DFT results

Formula, Space group, Case, Theory, Remark, Result, measured
cubic HgPb3Se4 (mercury lead selenide), P-43m, -, PET-OMAD-S (machine-learned potential), -, highest zone-centre vibration of the computed cell 155.9 cm⁻¹, -
HfIn2Sn, I-4m2, -, HISS, -, elastic Debye temperature 228.8 K, -
hexagonal Hf2GeN, P63/mmc, -, rev-vdW-DF2, -, volume 15.1 Å³/atom, -
InSnBr3, C2/m, -, DFT (PBEsol), -, bulk modulus 12 GPa, -
cubic LiSr4B3N6, Im-3m, -, SOGGA11-X, -, theoretical smallest direct gap 6.008 eV, -
cubic Ba2RuZnO6 (barium ruthenium zinc oxide), Fm-3m, uniaxial [111] strain of +2%, CHGNet 0.3.0 (machine-learned potential), not the ground state; without LO-TO splitting, highest zone-center phonon 637 cm-1, -
monoclinic Rb4AuICl2, P2/m, -, rev-vdW-DF2, -, hole mass (harmonic mean over directions) 1.906 m_e, -
infinite-layer CaCuO2, -, +0.8% biaxial strain parallel to (110), MS-PBEl, -, "density of states within about 0.2 eV of the Fermi level 0.174 states/eV per atom; mean Fermi velocity 6.870 10⁵ m/s; energy relative to the unstrained cell 0.984 meV/atom; mean in-plane stress, positive in tension 1.995 GPa", -
orthorhombic intermetallic TaCoNiCu, Pmmm, -, HSE06 hybrid DFT, -, theoretical band gap 0.00 eV, -
α-zinc diphosphide, P43212, uniaxial [001] strain of -2.25%, HISS, -, theoretical band gap 2.38 eV, "unstrained ZnP2 (P43212): band gap 2.1 eV (single crystal, indirect gap)"
tetragonal intermetallic ScZrTi2Bi2, I4mm, -, MACE-MPA-0 (machine-learned potential), without LO-TO splitting, highest zone-center phonon 223 cm-1, -
CaVZnF6, P312, -, r2SCAN meta-GGA, -, electron effective mass 0.59 m_e, -
trigonal ordered Sn0.5Ge1.5C, P3m1, +1.6% biaxial strain parallel to (0001), r2SCAN meta-GGA, -, lattice constant a 3.667 Å; lattice constant c 8.980 Å; density 5.725 g/cm³; mean distance to the nearest neighbour 2.062 Å; shortest distance from Sn to its first shell of neighbours 2.240 Å; longest distance from Sn to its first shell of neighbours 2.240 Å, -
orthorhombic ordered Mg0.75Cd0.25O, Pmmm, "ε = +1.5% along [100], all other strain components zero", r2SCAN meta-GGA, -, mean distance to the nearest neighbour 2.135 Å; shortest distance from Mg to its first shell of neighbours 2.083 Å; longest distance from Mg to its first shell of neighbours 2.241 Å, -
cubic intermetallic LiNbRhTl, F-43m, -, PET-OMat-S (machine-learned potential), -, lowest optical phonon at the zone centre (negative if imaginary) 146.1 cm⁻¹, -
orthorhombic intermetallic NbMo2Al9, Fmmm, -, SCAN, -, density of states within about 0.4 eV of the Fermi level 0.394 states/eV per atom, -
monoclinic intermetallic Pt5Sn, C2/m, -, MS1, -, density of states within about 0.2 eV of the Fermi level 0.715 states/eV per atom, -
trigonal RbPbIrH6 (rubidium lead iridium hydride), P3m1, -, optB88-vdW, -, volume 14.3 Å³/atom, -
tetragonal intermetallic Ti2TaPb, P4/mmm, -, r2SCAN meta-GGA, -, elastic Debye temperature 299.2 K, -
GaSeH, P1, -, MACE-MPA-0+D3(BJ) (machine-learned potential), doubtful, lowest optical phonon at the zone centre (negative if imaginary) 55.77 cm⁻¹, -
tetragonal lead dioxide, I4/m, "ε = -4.5% along [110], all other strain components zero", HSE06 hybrid DFT, without LO-TO splitting, highest zone-center phonon 695 cm-1, unstrained PbO2 (P42/mnm): highest zone-centre phonon 653 cm⁻¹ (Raman)
monoclinic Mg2BeTe3 (magnesium beryllium telluride), Cc, -, DFT (PBEsol), -, electron effective mass 0.37 m_e, -
Ti2Se3, R-3c, -, r2SCAN meta-GGA, -, volume 20.7 Å³/atom, -
L10 FePt, P4/mmm, at 3 GPa, HSE06 hybrid DFT, -, volume 14.0 Å³/atom, FePt (P4/mmm) at ambient pressure: volume 13.70 Å³/atom (diffraction)
tetragonal intermetallic TiAg5, P4/mmm, constrained to the ZrAg5 lattice, vdW-DF2, -, magnetic moment 0.20 μB/atom, -
CsLiSO4, F-43m, -, DFT (PBEsol), -, bulk modulus 40 GPa, -
monoclinic HgN2 (mercury nitride), C2/m, -, r2SCAN meta-GGA, -, electron effective mass 0.21 m_e, -
SrPd2Al3, P6/mmm, -, PET-MAD-S 1.6 (machine-learned potential), without LO-TO splitting, highest zone-center phonon 356 cm-1, -
trigonal Hf3TeSe5, P31m, -, rVV10, -, elastic constant C13 10.65 GPa; elastic constant C33 39.54 GPa; elastic constant C44 10.74 GPa; Poisson's ratio (Hill average) 0.231, -
L12 TiPd3, -, -1.5% biaxial strain parallel to (111), MEAM (force field), -, lowest optical phonon at the zone centre (negative if imaginary) 135.5 cm⁻¹, -
tetragonal NiGa2Se4 (nickel gallium selenide), P-42m, -, DFT (PBEsol), -, transverse speed of sound in a polycrystal 1.932 km/s; elastic Debye temperature 228.0 K, -
monoclinic intermetallic Ag3PdNi, P2/m, at a pressure of 16 GPa, HSE12, -, magnetic moment 0.20 μB/atom, -